First-principles data

r2SCAN gives a (11$\bar{2}$0)-oriented surface of AgMo$_6$Se$_8$ Chevrel phase a vacuum work function of 5.33 eV. r2SCAN+rVV10 predicts that MgSb2Se4 (C2/m) has a compression modulus of 28 GPa. r2SCAN gives ZrMnIr (#74) a modulus of rigidity of 96 GPa and an E of 245 GPa. r2SCAN gives Mg2Pd3Sb (P-3m1) a compression modulus of 115 GPa. r2SCAN+rVV10 gives a (100)-oriented surface of BiPdS (#198) an adsorption energy of undissociated CO$_2$ with the run's XC functional of -0.32 eV. r2SCAN predicts that ThNi4B (P6/mmm) has a calculated density of 10.40 g/cm³, an E$_{compound}$ − E$_{competing}$ phases of -13 meV atom⁻¹, an atomisation energy per atom of 5.59 eV/atom and a density of states at the Fermi level of 0.60 per eV per atom. r2SCAN gives a neutral vacancy on the N sublattice ($\mathrm{V_{N}}$) in Zr$_4$NbN$_4$ (#87) a ΔM$_{tot}$ per vacancy of 0.00 Bohr magnetons. r2SCAN predicts that a (10$\bar{1}$4)-oriented surface of Sr$_2$Ca$_2$Al$_{15}$ (#166) has a surface energy of 0.66 J/m^2. r2SCAN+rVV10 gives BaAg$_7$Cl$_{12}$ (#204) a modulus of rigidity of 8 GPa and an E of 23 GPa. r2SCANh gives CuAu-ordered GaAlAs2 (P-4m2) a computed minimum direct energy gap of 2.06 eV, a computed band gap including spin-orbit coupling of 1.85 eV, a calculated density of 4.51 g/cm³ and an E$_{compound}$ − E$_{competing}$ phases of 5 meV atom⁻¹. r2SCAN+rVV10 gives Sc$_5$SiTe$_4$ (#87) a calculated density of 5.19 g/cm³, an E$_{compound}$ − E$_{competing}$ phases of 20 meV atom⁻¹, an atomisation energy per atom of 4.85 eV/atom and a density of states at the Fermi level of 0.43 per eV per atom. a fit to the RPA's screening (on r2SCAN's bands) predicts that β-Ga2Se3 (Cc) has an inverse screening radius of 1.20 Å⁻¹. LDA predicts that A15 Nb$_3$Te has a magnetic moment per atom of 0.00 μ_B/atom. r2SCAN+rVV10 gives Cu$_{16}$Mg$_8$RhGe$_7$Te$_{32}$ (#121) a modulus of rigidity of 18 GPa and an E of 49 GPa. r2SCAN gives La$_3$RuSn (#6) (remark: the magnetic order is undecided) a site magnetic moment (max.) of 0.10 Bohr magnetons, a magnetization of 0.04 T and a modulus of the electron spin polarization P(E$_F$) of 1 %. r2SCAN gives Y$_2$Ge$_2$O$_7$ (#96) a calculated density of 5.02 g/cm³, an E$_{compound}$ − E$_{competing}$ phases of 8 meV atom⁻¹ and an atomisation energy per atom of 6.11 eV/atom. r2SCAN gives a (102)-oriented surface of Hf$_2$Ti$_3$Ge$_4$ (#14) (remark: on (102), with the saddle 0.76 eV below the gas) a dissociative adsorption barrier of gas-phase H$_2$O (r2SCAN) of 0.00 eV. r2SCAN gives BiAuO$_2$ (#194) a magnetic moment per atom of 0.00 μ_B/atom. r2SCAN+U predicts that rhombohedral GaF$_3$ has a compression modulus of 43 GPa. Experiment gives GaF3 (R-3c) a bulk modulus of 28 GPa (powder, angle-dispersive X-ray diffraction up to 10 GPa). the study of a defect in HSE06 (with r2SCAN+rVV10's lattice and size correction) predicts that a Bi dopant on a C site ($\mathrm{Bi_{C}}$) in C$_6$O$_3$N$_6$ (#176) has a donor level below the CBM (HSE06) of 1.59 eV, a HSE06 acceptor ionisation energy of the defect, measured from the top of the valence band of 3.22 eV and a deepest defect level from the nearest band edge (HSE06) of 1.66 eV. HSE06 gives Mg3ZnS4 (I-42m) a computed minimum direct energy gap of 4.22 eV. r2SCAN predicts that A-type Ce$_2$O$_3$ has a computed bandgap energy of 0.52 eV. Measurements on it find a band gap of 2.4 eV. PBEsol ΔSCF gives Ca3Ag2Cl8 (R-3m) (remark: in a strongly distorted host) a ΔE$_{Stokes}$(Ce³⁺) of 0.27 eV. the study of a defect in HSE06 (with r2SCAN+rVV10's lattice and size correction) gives a N interstitial ($\mathrm{N_{i}}$) in ZrSnO$_3$ (#148) a donor level below the CBM (HSE06) of 2.76 eV, a HSE06 acceptor ionisation energy of the defect, measured from the top of the valence band of 0.57 eV and a deepest defect level from the nearest band edge (HSE06) of 1.45 eV.